DFT results

Q: What does PBEsol give for TaV₂MoO₆ in R3 (+1% uniaxial strain along [0001])?
A: The density of states within about 0.2 eV of the Fermi level is 0.393 states/eV per atom, the spin polarisation near the Fermi level is 74.81 % and the largest spin moment on one atom is 1.476 μB.

Q: What does LDA give for MoNi3 in Pmmn?
A: The density of states within about 0.2 eV of the Fermi level is 0.778 states/eV per atom.

Q: What does PBEsol give for Li₄AgInGe₂ in R-3m?
A: The density of states within about 0.2 eV of the Fermi level is 0.317 states/eV per atom.

Task: estimate the r2SCAN result for hexagonal close-packed magnesium (at 2 GPa).
Answer: density of states within about 0.2 eV of the Fermi level 0.372 states/eV per atom and melting point 1184 K
In experiments on Mg (P63/mmc) at ambient pressure, the melting point is 923 K (CRC Handbook value).

Task: estimate the PBE result for FeCo₃ in Pmm2 (-2% biaxial strain in the (010) plane).
Answer: density of states within about 0.2 eV of the Fermi level 1.083 states/eV per atom, mean Fermi velocity 2.283 10⁵ m/s, spin polarisation near the Fermi level -69.97 %, largest spin moment on one atom 2.487 μB, energy relative to the unstrained cell 12.68 meV/atom and mean in-plane stress, positive in tension -9.673 GPa

Task: estimate the LDA result for Sr₂HfNbO₆ in P4/mmm.
Answer: density of states within about 0.2 eV of the Fermi level 0.221 states/eV per atom

Task: estimate the optB86b-vdW result for Al₃B₅C in Amm2 (+3% biaxial strain in the (001) plane).
Answer: density of states within about 0.2 eV of the Fermi level 0.183 states/eV per atom

Q: What does PW91 give for GeTe in P63/mmc?
A: The density of states within about 0.2 eV of the Fermi level is 0.134 states/eV per atom and the energy relative to the R3m structure is 73.14 meV/atom.